Calculated properties

Compound	Space group	Functional	Remark	Result	lab value
SnSe	F-43m	r2SCAN	doubtful: the gap is so narrow that the bands may be crossed or inverted	calculated lowest direct band-gap energy E_dir 0.720 eV	SnSe (orthorhombic (GeS-type, Pnma)): smallest direct gap = 1.07 eV (single crystal, 20 K, photoreflectance)
Y2IrPd3	R-3m	HISS	-	average volume per atom 18.3 A^3/atom	-